Computed values

Bi2WO6 [Aea2] / HSE / high-frequency dielectric constant ε$_{∞}$ 5.17 / lowest optical phonon frequency at Γ 51 cm^-1 / highest Γ-point phonon frequency including LO–TO splitting 1007 cm^-1
PaSr$_{2}$O$_{4}$ [Pbam] / PBEsol+U / high-frequency dielectric constant ε$_{∞}$ 4.09 / lowest optical phonon frequency at Γ 64 cm^-1 / highest Γ-point phonon frequency including LO–TO splitting 567 cm^-1
orthorhombic CrNdO$_{3}$ / HSE06, on the structure from r2SCAN / high-frequency dielectric constant ε$_{∞}$ 4.80
Ag3VO4 [C2/c] / HSE / high-frequency dielectric constant ε$_{∞}$ 4.41 / lowest optical phonon frequency at Γ 35 cm^-1 / highest Γ-point phonon frequency including LO–TO splitting 883 cm^-1
Nd3FeO6 [Cmc21] / HSE06, on the structure from r2SCAN / high-frequency dielectric constant ε$_{∞}$ 4.02
HfBa$_{4}$O$_{6}$ [R$\bar{3}$c] / r²SCAN / high-frequency dielectric constant ε$_{∞}$ 4.01 / lowest optical phonon frequency at Γ 47 cm^-1 / highest Γ-point phonon frequency including LO–TO splitting 583 cm^-1
thenardite-type Cd$_{2}$SiO$_{4}$ / r²SCAN / high-frequency dielectric constant ε$_{∞}$ 3.67 / lowest optical phonon frequency at Γ 72 cm^-1 / highest Γ-point phonon frequency including LO–TO splitting 970 cm^-1
Ag2Ta4O11 [R-3c] / HSE / high-frequency dielectric constant ε$_{∞}$ 4.99 / lowest optical phonon frequency at Γ 44 cm^-1 / highest Γ-point phonon frequency including LO–TO splitting 896 cm^-1
rhombohedral Bi$_{2}$Te$_{3}$ [R$\bar{3}$m] / r²SCAN / high-frequency dielectric constant ε$_{∞}$ 22.88; vs measured: electronic permittivity = 85 (single crystal, in the basal plane, infrared optics)
Zr$_{3}$HfO$_{8}$ [I$\bar{4}$2m] / HSE / high-frequency dielectric constant ε$_{∞}$ 4.67 / lowest optical phonon frequency at Γ 72 cm^-1 / highest Γ-point phonon frequency including LO–TO splitting 750 cm^-1
Sn$_{2}$Ca$_{3}$O$_{7}$ [Cmc2$_{1}$] / r²SCAN / high-frequency dielectric constant ε$_{∞}$ 3.74 / lowest optical phonon frequency at Γ 96 cm^-1 / highest Γ-point phonon frequency including LO–TO splitting 712 cm^-1
pyrite-type CdSe$_{2}$ / r²SCAN / high-frequency dielectric constant ε$_{∞}$ 8.88
TlV2SbO8 [Pnma] / HSE / high-frequency dielectric constant ε$_{∞}$ 3.58 / lowest optical phonon frequency at Γ 28 cm^-1 / highest Γ-point phonon frequency including LO–TO splitting 1089 cm^-1
Ni$_{4}$MgO$_{8}$ [R$\bar{3}$m] / HSE06, on the structure from r2SCAN+U / high-frequency dielectric constant ε$_{∞}$ 6.60
Sm$_{3}$SbO$_{7}$ [Cmcm] / r²SCAN / high-frequency dielectric constant ε$_{∞}$ 4.06 / lowest optical phonon frequency at Γ 31 cm^-1 / highest Γ-point phonon frequency including LO–TO splitting 757 cm^-1
corundum-type Ta$_{2}$Mg$_{4}$O$_{9}$ [P$\bar{3}$c1] / HSE / high-frequency dielectric constant ε$_{∞}$ 3.47 / lowest optical phonon frequency at Γ 77 cm^-1 / highest Γ-point phonon frequency including LO–TO splitting 830 cm^-1
BaNd2O4 [Pnma] / r²SCAN / high-frequency dielectric constant ε$_{∞}$ 4.21 / lowest optical phonon frequency at Γ 47 cm^-1 / highest Γ-point phonon frequency including LO–TO splitting 571 cm^-1
Y3ScO6 [R-3] / r²SCAN / high-frequency dielectric constant ε$_{∞}$ 3.86 / lowest optical phonon frequency at Γ 108 cm^-1 / highest Γ-point phonon frequency including LO–TO splitting 652 cm^-1
NiGeB$_{2}$O$_{6}$ [R$\bar{3}$] / HSE06, on the structure from r2SCAN+U / high-frequency dielectric constant ε$_{∞}$ 3.46
Ag$_{2}$GeS$_{3}$ [Cmc2$_{1}$] / r²SCAN / high-frequency dielectric constant ε$_{∞}$ 7.20 / lowest optical phonon frequency at Γ 26 cm^-1 / highest Γ-point phonon frequency including LO–TO splitting 438 cm^-1
CaYO$_{4}$ [Cm] / HSE06, on the structure from r2SCAN / high-frequency dielectric constant ε$_{∞}$ 3.20
NiAsO$_{3}$ [P$\bar{3}$1m] / HSE06, on the structure from r2SCAN+U / high-frequency dielectric constant ε$_{∞}$ 3.89
BiAgO$_{2}$ [P2$_{1}$/m] / r²SCAN / high-frequency dielectric constant ε$_{∞}$ 5.85
SnZrO$_{3}$ [Pbam] / HSE / high-frequency dielectric constant ε$_{∞}$ 5.25 / lowest optical phonon frequency at Γ 46 cm^-1 / highest Γ-point phonon frequency including LO–TO splitting 793 cm^-1